Relaxed structures from a DFT study of F on Te's site in MoTe2 (P63/mmc)

They can include metastable forms and reference structures, such as a clean host or a free molecule. Learned potentials proposed many of the starting structures, and made any amorphous part.

A periodic cell (FMo18Te35, charge +1), relaxed in DD-RSH-CAM with forces of up to 0.19 eV/Å left:
54
Lattice="10.6266 0 0 5.3133 9.2029 0 0 0 14.1809" pbc="T T T"
Te 1.782 1.018 1.757
Te 5.317 1.019 1.765
Te 8.849 1.016 1.758
Te 3.546 4.09 1.762
Te 7.086 4.09 1.763
Te 10.629 4.096 1.757
Te 5.316 7.156 1.762
Te 8.86 7.158 1.766
Te 12.399 7.157 1.764
Mo 3.541 2.04 3.536
Mo 7.082 2.04 3.537
Mo 10.625 2.039 3.518
Mo 5.312 5.108 3.539
Mo 8.854 5.107 3.536
Mo 12.396 5.106 3.536
Mo 7.082 8.175 3.536
Mo 10.626 8.174 3.541
Mo 14.167 8.173 3.537
Te 1.767 1.024 5.3
Te 5.317 1.023 5.313
Te 8.867 1.025 5.301
Te 3.543 4.088 5.312
Te 7.09 4.087 5.313
Te 10.63 4.079 5.302
Te 5.317 7.159 5.313
Te 8.857 7.155 5.313
Te 12.402 7.154 5.312
Te 3.478 2.033 8.844
Te 7.142 2.036 8.842
Te 8.897 5.059 8.833
Te 12.356 5.057 8.841
Te 7.061 8.238 8.832
Te 10.631 8.181 8.791
Te 14.193 8.231 8.839
Te 5.312 5.109 8.861
F 10.623 2.037 9.541
Mo 5.314 1.02 10.578
Mo 8.925 1.057 10.649
Mo 3.517 4.075 10.623
Mo 7.127 4.076 10.617
Mo 5.322 7.198 10.617
Mo 8.87 7.163 10.579
Mo 12.397 7.159 10.579
Mo 1.688 1.069 10.651
Mo 10.627 3.987 10.65
Te 3.528 2.016 12.381
Te 7.089 2.015 12.379
Te 5.318 5.111 12.374
Te 8.89 5.12 12.38
Te 12.366 5.11 12.382
Te 7.112 8.198 12.379
Te 10.631 8.18 12.36
Te 14.147 8.192 12.38
Te 10.613 2.031 12.536

A periodic cell (FMo18Te35, net moment 1 μB), relaxed in DD-RSH-CAM with forces of up to 0.20 eV/Å left:
54
Lattice="10.6266 0 0 5.3133 9.2029 0 0 0 14.1809" pbc="T T T"
Te 1.772 1.023 1.756
Te 5.311 1.024 1.765
Te 8.846 1.024 1.76
Te 3.535 4.098 1.766
Te 7.076 4.097 1.764
Te 10.622 4.098 1.76
Te 5.304 7.162 1.766
Te 8.855 7.16 1.767
Te 12.393 7.161 1.764
Mo 3.532 2.043 3.537
Mo 7.076 2.046 3.538
Mo 10.619 2.043 3.524
Mo 5.303 5.114 3.541
Mo 8.847 5.109 3.539
Mo 12.386 5.113 3.541
Mo 7.075 8.181 3.537
Mo 10.621 8.179 3.541
Mo 14.158 8.182 3.542
Te 1.76 1.03 5.308
Te 5.309 1.028 5.313
Te 8.858 1.032 5.31
Te 3.535 4.091 5.315
Te 7.079 4.093 5.315
Te 10.621 4.083 5.311
Te 5.309 7.165 5.316
Te 8.85 7.16 5.312
Te 12.393 7.161 5.318
Te 7.094 2.066 8.82
Te 8.839 5.093 8.808
Te 12.337 5.066 8.832
Te 7.062 8.236 8.835
Te 10.594 8.196 8.835
Te 14.18 8.258 8.835
Te 3.476 2.037 8.854
Te 5.297 5.121 8.853
F 10.284 2.257 9.419
Mo 5.321 1.062 10.603
Mo 8.886 1.117 10.606
Mo 10.557 4.024 10.608
Mo 3.501 4.09 10.597
Mo 7.108 4.087 10.614
Mo 8.831 7.134 10.609
Mo 5.31 7.207 10.599
Mo 12.388 7.166 10.576
Mo 1.876 0.947 10.766
Te 12.338 5.106 12.349
Te 10.618 8.185 12.35
Te 14.141 8.233 12.344
Te 7.107 2.039 12.386
Te 10.668 2.012 12.445
Te 5.292 5.127 12.357
Te 8.872 5.096 12.392
Te 3.608 2.082 12.454
Te 7.096 8.091 12.467

A periodic cell (FMo18Te35, charge -1), relaxed in DD-RSH-CAM with forces of up to 0.25 eV/Å left:
54
Lattice="10.6266 0 0 5.3133 9.2029 0 0 0 14.1809" pbc="T T T"
Te 1.772 1.022 1.758
Te 5.313 1.022 1.768
Te 8.848 1.023 1.762
Te 3.536 4.097 1.768
Te 7.08 4.095 1.768
Te 10.626 4.098 1.764
Te 5.306 7.161 1.768
Te 8.858 7.157 1.769
Te 12.398 7.159 1.766
Mo 3.534 2.043 3.54
Mo 7.079 2.044 3.543
Mo 10.619 2.043 3.529
Mo 5.303 5.112 3.545
Mo 8.85 5.109 3.545
Mo 12.39 5.112 3.547
Mo 7.078 8.178 3.54
Mo 10.624 8.176 3.545
Mo 14.16 8.182 3.547
Te 1.762 1.027 5.314
Te 5.31 1.026 5.318
Te 8.859 1.032 5.318
Te 3.537 4.088 5.322
Te 7.081 4.091 5.321
Te 10.624 4.082 5.319
Te 5.311 7.165 5.321
Te 8.852 7.159 5.319
Te 12.397 7.16 5.326
Te 7.066 2.07 8.825
Te 5.299 5.116 8.841
Te 8.823 5.106 8.81
Te 12.352 5.054 8.848
Te 10.592 8.197 8.821
Te 14.209 8.258 8.848
Te 3.446 2.021 8.871
Te 7.06 8.268 8.874
F 10.162 2.334 9.301
Mo 5.314 1.041 10.605
Mo 8.9 1.157 10.582
Mo 10.531 4.005 10.584
Mo 3.547 4.083 10.605
Mo 7.085 4.098 10.614
Mo 8.849 7.139 10.613
Mo 5.331 7.16 10.612
Mo 12.376 7.186 10.565
Mo 1.878 0.948 10.811
Te 12.336 5.101 12.311
Te 14.152 8.241 12.316
Te 7.111 2.035 12.372
Te 10.674 2.014 12.426
Te 3.615 2.069 12.45
Te 5.298 5.116 12.387
Te 8.877 5.089 12.378
Te 10.627 8.178 12.363
Te 7.107 8.086 12.456

A periodic cell (FMo18Te35, net moment 1 μB), relaxed in DD-RSH-CAM with forces of up to 0.14 eV/Å left:
54
Lattice="10.6266 0 0 5.3133 9.2029 0 0 0 14.1809" pbc="T T T"
Te 1.779 1.024 1.763
Te 5.316 1.026 1.767
Te 8.853 1.023 1.763
Te 3.547 4.089 1.771
Te 7.084 4.089 1.772
Te 10.629 4.101 1.758
Te 5.316 7.158 1.768
Te 8.858 7.165 1.771
Te 12.401 7.164 1.769
Mo 3.541 2.04 3.546
Mo 7.083 2.04 3.546
Mo 10.626 2.046 3.525
Mo 5.312 5.11 3.547
Mo 8.855 5.11 3.541
Mo 12.395 5.111 3.541
Mo 7.08 8.181 3.543
Mo 10.626 8.182 3.544
Mo 14.17 8.18 3.543
Te 1.764 1.03 5.313
Te 5.317 1.023 5.322
Te 8.87 1.029 5.313
Te 3.541 4.091 5.319
Te 7.091 4.09 5.32
Te 10.63 4.085 5.312
Te 5.316 7.16 5.319
Te 8.858 7.16 5.316
Te 12.402 7.16 5.317
Te 3.466 2.026 8.83
Te 7.164 2.025 8.836
Te 8.898 5.081 8.835
Te 7.059 8.182 8.801
Te 10.625 8.157 8.84
Te 14.197 8.187 8.81
Te 5.315 5.103 8.852
Te 12.358 5.077 8.852
F 10.637 1.638 9.451
Mo 1.67 0.999 10.603
Mo 5.314 1.026 10.574
Mo 8.966 1.005 10.601
Mo 3.513 4.073 10.596
Mo 7.138 4.081 10.597
Mo 5.32 7.194 10.61
Mo 8.816 7.159 10.609
Mo 12.444 7.162 10.603
Mo 10.614 4.27 10.774
Te 3.501 2.007 12.343
Te 7.126 2.005 12.337
Te 5.318 5.094 12.35
Te 10.627 8.184 12.345
Te 10.623 2.124 12.438
Te 7.075 8.213 12.391
Te 14.182 8.216 12.387
Te 8.781 5.185 12.473
Te 12.474 5.174 12.461

A periodic cell (FMo18Te35, net moment 1 μB), relaxed in HSE06 with forces of up to 0.12 eV/Å left:
54
Lattice="10.6266 0 0 5.3133 9.2029 0 0 0 14.1809" pbc="T T T"
Te 1.776 1.023 1.768
Te 5.311 1.024 1.773
Te 8.849 1.022 1.764
Te 3.545 4.095 1.773
Te 7.086 4.098 1.775
Te 10.627 4.097 1.768
Te 5.318 7.16 1.775
Te 8.857 7.161 1.772
Te 12.395 7.159 1.774
Mo 3.534 2.043 3.543
Mo 7.077 2.042 3.541
Mo 10.617 2.041 3.528
Mo 5.306 5.111 3.548
Mo 8.851 5.112 3.545
Mo 12.39 5.108 3.543
Mo 7.079 8.179 3.545
Mo 10.617 8.178 3.545
Mo 14.161 8.179 3.541
Te 1.764 1.03 5.309
Te 5.314 1.026 5.314
Te 8.862 1.029 5.308
Te 3.542 4.092 5.314
Te 7.088 4.09 5.316
Te 10.629 4.083 5.31
Te 5.314 7.165 5.316
Te 8.857 7.161 5.319
Te 12.399 7.159 5.313
Te 3.518 2.053 8.82
Te 8.907 5.063 8.827
Te 12.391 5.091 8.823
Te 10.649 8.194 8.841
Te 14.173 8.231 8.849
Te 7.065 8.251 8.83
Te 7.125 2.026 8.856
Te 5.317 5.121 8.877
F 10.953 2.238 9.412
Mo 1.726 1.109 10.602
Mo 5.296 1.066 10.606
Mo 10.674 4.013 10.604
Mo 3.51 4.073 10.616
Mo 7.139 4.075 10.603
Mo 12.43 7.129 10.604
Mo 5.317 7.22 10.604
Mo 8.864 7.16 10.577
Mo 8.731 0.946 10.759
Te 5.324 5.124 12.337
Te 7.107 8.229 12.345
Te 10.623 8.178 12.345
Te 3.496 2.03 12.384
Te 10.557 2.005 12.43
Te 8.908 5.111 12.35
Te 12.362 5.085 12.383
Te 7.001 2.067 12.454
Te 14.141 8.1 12.457

A periodic cell (FMo18Te35, net moment 1 μB), relaxed in DD-RSH-CAM with forces of up to 0.15 eV/Å left:
54
Lattice="10.6266 0 0 5.3133 9.2029 0 0 0 14.1809" pbc="T T T"
Te 1.776 1.023 1.763
Te 5.311 1.023 1.769
Te 8.849 1.022 1.759
Te 3.545 4.095 1.768
Te 7.086 4.098 1.771
Te 10.626 4.098 1.763
Te 5.318 7.16 1.77
Te 8.856 7.161 1.767
Te 12.394 7.159 1.77
Mo 3.534 2.043 3.542
Mo 7.077 2.042 3.541
Mo 10.617 2.041 3.526
Mo 5.306 5.111 3.547
Mo 8.851 5.112 3.545
Mo 12.39 5.107 3.543
Mo 7.079 8.179 3.545
Mo 10.616 8.177 3.545
Mo 14.161 8.179 3.541
Te 1.764 1.031 5.312
Te 5.314 1.026 5.317
Te 8.863 1.029 5.311
Te 3.542 4.092 5.319
Te 7.088 4.09 5.32
Te 10.628 4.082 5.314
Te 5.314 7.165 5.319
Te 8.856 7.161 5.324
Te 12.399 7.159 5.317
Te 7.124 2.03 8.846
Te 3.521 2.055 8.815
Te 8.907 5.062 8.824
Te 12.394 5.089 8.815
Te 10.648 8.194 8.835
Te 14.172 8.232 8.845
Te 7.062 8.256 8.825
Te 5.315 5.121 8.87
F 10.974 2.249 9.441
Mo 1.724 1.117 10.601
Mo 5.298 1.065 10.604
Mo 10.682 4.002 10.601
Mo 3.511 4.074 10.615
Mo 7.135 4.075 10.598
Mo 12.428 7.127 10.602
Mo 5.317 7.216 10.603
Mo 8.863 7.165 10.575
Mo 8.723 0.943 10.763
Te 5.324 5.122 12.341
Te 8.908 5.109 12.347
Te 7.108 8.233 12.347
Te 10.623 8.177 12.346
Te 3.499 2.031 12.387
Te 10.554 2.001 12.443
Te 12.363 5.084 12.386
Te 6.996 2.071 12.461
Te 14.141 8.092 12.463

A periodic cell (FMo18Te35, atomic moments summing to 0.9 μB), relaxed in r2SCAN+rVV10 with forces of up to 0.18 eV/Å left:
54
Lattice="10.6266 0 0 5.3133 9.2029 0 0 0 14.1809" pbc="T T T"
Te 1.784 1.024 1.742
Te 5.319 1.024 1.747
Te 8.858 1.023 1.738
Te 3.552 4.096 1.744
Te 7.094 4.098 1.746
Te 10.635 4.098 1.741
Te 5.325 7.163 1.746
Te 8.864 7.162 1.744
Te 12.402 7.161 1.748
Mo 3.543 2.046 3.54
Mo 7.087 2.044 3.538
Mo 10.628 2.044 3.524
Mo 5.316 5.114 3.541
Mo 8.86 5.113 3.542
Mo 12.399 5.11 3.54
Mo 7.088 8.182 3.542
Mo 10.626 8.179 3.543
Mo 14.171 8.182 3.539
Te 1.771 1.034 5.332
Te 5.322 1.028 5.335
Te 8.873 1.032 5.331
Te 3.551 4.094 5.334
Te 7.095 4.092 5.335
Te 10.637 4.083 5.334
Te 5.321 7.165 5.335
Te 8.863 7.161 5.34
Te 12.407 7.161 5.334
Te 7.16 2.034 8.832
Te 3.521 2.057 8.806
Te 5.327 5.122 8.85
Te 8.915 5.058 8.806
Te 12.395 5.088 8.806
Te 10.655 8.197 8.807
Te 14.198 8.25 8.827
Te 7.066 8.259 8.807
F 10.958 2.245 9.382
Mo 1.729 1.111 10.608
Mo 5.317 1.062 10.598
Mo 10.682 4.011 10.608
Mo 3.525 4.082 10.62
Mo 7.141 4.079 10.607
Mo 12.435 7.142 10.597
Mo 5.327 7.213 10.607
Mo 8.873 7.167 10.571
Mo 8.773 0.968 10.754
Te 3.516 2.033 12.403
Te 5.334 5.125 12.374
Te 8.913 5.118 12.372
Te 12.373 5.097 12.403
Te 7.118 8.227 12.37
Te 10.632 8.183 12.366
Te 10.578 2.014 12.463
Te 7.026 2.063 12.468
Te 14.152 8.117 12.469
